Calculated properties

PBE+D3(BJ) gives WMoS4 (P-6m2, no. 187) (+3% biaxial strain parallel to (0001), zero out-of-plane strain) a theoretical min. direct gap of 1.234 eV. In experiments on unstrained Mo0.5W0.5S2 (alloy, P63/mmc), the smallest direct gap is 1.86 eV (300 K, A exciton transition energy, exciton binding not added). HSE06 gives CsScPBr (R3m, no. 160) a theoretical min. direct gap of 2.706 eV. PBEsol+U gives Cu2GaAlO4 (C2/m, no. 12) a theoretical min. direct gap of 2.242 eV. GW (G0W0@PBEsol) gives YAl3Ga2N6 (P3m1, no. 156) (-2.4% (0001) biaxial strain) a theoretical min. direct gap of 1.701 eV. HSEsol gives RbNbSe3 (Amm2) a theoretical min. direct gap of 1.297 eV. HSE06@PBE predicts that Sr2Cl2BrI (R3m, no. 160) (+2.4% (0001) biaxial strain) has a theoretical min. direct gap of 5.315 eV. HSE06@PBE predicts that InGaAl4P6 (C222, no. 21) (-1.5% axial strain in the [010] direction) has a theoretical min. direct gap of 2.329 eV. GW (G0W0@LDA) predicts that 2H-SiC (P63mc) has a theoretical min. direct gap of 5.019 eV. When SiC (cubic, F-43m) is measured, the smallest direct gap is 6.0 eV (300 K). PBE predicts that LaLuAl2O6 (I-42m, no. 121) (-1% axial strain in the [110] direction) has a theoretical min. direct gap of 3.841 eV. HSE06@PBE gives BaCdF2Cl2 (R-3m, no. 166) a theoretical min. direct gap of 5.406 eV. PBE gives PZT 50/50 (Pb2ZrTiO6) (P4mm, no. 99) (-1% axial strain in the [001] direction) a theoretical min. direct gap of 2.905 eV. GW (G0W0@PBE) predicts that cesium azide (CsN3) (P4/mmm, no. 123) has a theoretical min. direct gap of 6.224 eV. PBE+D3(BJ) predicts that LiGaC (P6_3/mmc, no. 194) has a theoretical min. direct gap of 1.521 eV. PBE0@PBE gives CdHgS2 (P-4m2) a theoretical min. direct gap of 1.870 eV. HSE06@PBE predicts that Ca6N2SbAs (Fm-3m, no. 225) has a theoretical min. direct gap of 1.566 eV. HSE06@PBE predicts that Li2AgAs (Cmcm, no. 63) (in the Li2AgSb lattice) has a theoretical min. direct gap of 0.926 eV. PBE+D4 gives CuAl5S8 (F-43m) a theoretical min. direct gap of 1.585 eV. r2SCAN+D3(BJ) predicts that GeSi2N4 (P2_1/m, no. 11) (+1.6% axial strain in the [001] direction) has a theoretical min. direct gap of 4.026 eV. PBE0 predicts that YYbAl2O6 (P-3m1, no. 164) ([1-100]–[0001] shear strain: +1.2%) (remark: 4f levels left out) has a theoretical min. direct gap of 6.500 eV. GW (G0W0@PBE) gives In2Si2O7 (C2/m) a theoretical min. direct gap of 4.693 eV. PBE+D3(BJ) predicts that Mg3ZnO4 (Pm-3m) has a theoretical min. direct gap of 3.185 eV. PBE gives Hf2ZrTiO8 (I-42m, no. 121) (-1.6% axial strain in the [100] direction) a theoretical min. direct gap of 3.487 eV. PBEsol gives Sn2PO4Cl (Ama2) a theoretical min. direct gap of 2.488 eV. PBE0 gives Hg4SSe2Te (P3m1, no. 156) a theoretical min. direct gap of 0.683 eV. vdW-DF-cx+U predicts that LaTiNO2 (I2_12_12_1, no. 24) has a theoretical min. direct gap of 1.644 eV. HSE06@PBE predicts that SnHfO4 (Cmmm) has a theoretical min. direct gap of 3.925 eV. PBE0@PBE predicts that Sr2ZrSnO6 (P4/mmm, no. 123) (under 6 GPa) has a theoretical min. direct gap of 5.542 eV. HSE06 predicts that a 2D slab of TiSn2Se6 (uniaxial Δa/a_0 = +3%, with a the shortest lattice vector) has a theoretical min. direct gap of 1.351 eV. HSE06@PBE predicts that thortveitite-type lutetium pyrosilicate (+3% biaxial strain parallel to (001), zero out-of-plane strain) has a theoretical min. direct gap of 6.229 eV. Measurements on unstrained Lu2Si2O7 (C2/m) find an optical gap of 7.15 eV (10 K, exciton peak in synchrotron VUV luminescence excitation). HSE06 gives YAlO3 (R3m) a theoretical min. direct gap of 5.279 eV. PBEsol predicts that Bi2InGaO6 (P-6m2, no. 187) has a theoretical min. direct gap of 1.859 eV. PBE0@PBE gives SrZrO2Br2 (P4mm, no. 99) a theoretical min. direct gap of 4.779 eV.